compound; space group; case; functional; atomic volume [Å³ per atom]; measured
Mg5Zn2O7; No. 166; -0.75% uniaxial deformation along [11-20]; rigid-ion Morse (force field); 9.4; -
TaCuBr2F; No. 47; -; PET-OMat-S (machine-learned potential); 23.2; -
GaAlN2; Pmn21; -; DFT-PBE; 11.2; -
AlTaO4; No. 65; -; DFT-r2SCAN; 10.3; AlTaO4 (C2/m): volume = 11.73 Å³/atom (diffraction)
AlN; F-43m; +2% uniaxial strain along [001]; MEAM (force field); 10.4; unstrained AlN (P63mc): volume = 10.43 Å³/atom (diffraction)
In3Ga2P2As3; No. 160; P = 1 GPa; DFT-r2SCAN; 24.7; -
Ga2AlAs2Sb; Cm; -; PET-OMat-S (machine-learned potential); 25.7; -
Sn6S5Se; Amm2; -2% biaxial strain in the (001) plane; rev-vdW-DF2; 23.9; -
Co6HfZr2Si6; No. 12; +1.5% uniaxial deformation along [100]; PET-OMat-S (machine-learned potential); 13.6; -
Ta2WMoSe8; No. 156; +0.75% uniaxial deformation along [11-20]; PBE+D3(BJ); 20.6; -
CaMnN2; No. 194; (11-20) in-plane biaxial strain of +0.5%; DFT-PBE; 11.0; -
LaLuO3; No. 156; -; DFT (LDA); 13.7; -
CdHgZn2Se4; P3m1; P3m1 order with 20% unlike pairs; DFT-PBEsol; 25.4; -
TiSi2O6; No. 5; -; rigid-ion Morse (force field); 14.4; -
In2Hf2O7; No. 12; -; DFT-PBEsol; 15.0; -
InAlO3; No. 167; -; SevenNet-l3i5 (machine-learned potential); 10.3; -